Simulation summary

Task: estimate the SevenNet-l3i5 (machine-learned potential) result for NiFe (Pm-3m).
Answer: volume per atom 11.3 Å³/atom
As measured, NiFe (P4/mmm) has a volume of 11.49 Å³/atom (diffraction).

Q: What does LAK give for tetragonal Sr$_{2}$ScNbO$_{6}$ (I4/m, tetragonal)?
A: The volume per atom is 13.4 Å³/atom.

Task: estimate the PBEsol result for EuGe2-type CaSi$_{2}$ (P$\bar{3}$m1, trigonal) (-1.5% biaxial strain in the (11-20) plane).
Answer: volume per atom 20.5 Å³/atom
When unstrained CaSi2 (P-3m1) is measured, the volume is 22.25 Å³/atom (diffraction).

Q: What does PBEsol give for orthorhombic PtCoNi$_{2}$B$_{2}$ (Fmm2, orthorhombic)?
A: The volume per atom is 9.4 Å³/atom.

Task: estimate the EAM (force field) result for Fe2PdNi (P4/mmm) (remark: doubtful: it relaxed to a cell whose proportions differ from the given one's by over 8%).
Answer: volume per atom 12.3 Å³/atom

Task: estimate the MACE-MPA-0 (machine-learned potential) result for LuAlO3 (R-3c).
Answer: volume per atom 10.0 Å³/atom

Task: estimate the PBEsol result for tetragonal CoCu$_{3}$ (P4/mmm, tetragonal).
Answer: volume per atom 11.2 Å³/atom

Task: estimate the EAM (force field) result for Fe5Co2Pd2Ni (Amm2) (remark: doubtful: it relaxed to a cell whose proportions differ from the given one's by over 8%).
Answer: volume per atom 12.1 Å³/atom

Task: estimate the rev-vdW-DF2 result for hexagonal ScBN$_{2}$ (P$\bar{6}$m2, hexagonal).
Answer: volume per atom 14.2 Å³/atom

Q: What does PBE give for trigonal Ge$_{2}$SbAuTe$_{5}$ (P3m1, trigonal) (+2% biaxial strain in the (0001) plane)?
A: The volume per atom is 28.3 Å³/atom.

Q: What does PBEsol give for ilmenite CdSnO$_{3}$ (+2.4% uniaxial strain along [0001])?
A: The volume per atom is 13.2 Å³/atom.

Q: What does PBEsol give for cubic perovskite SnTiO$_{3}$?
A: The volume per atom is 11.9 Å³/atom.